Simulation summary

HSE06 hybrid DFT predicts that wurtzite AlAs (P63mc) has a volume of 22.9 Å³/atom. When AlAs (F-43m) is measured, the volume is 22.67 Å³/atom (diffraction).
DFT-LDA predicts that Cd3Ni2 (#164) has a volume of 16.1 Å³/atom.
PET-OMAD-S (machine-learned potential) predicts that La4Ga2Sn3Ge3 (C2) has a volume of 25.5 Å³/atom.
HSE12 predicts that Nb2Ni (#140) has a volume of 15.4 Å³/atom.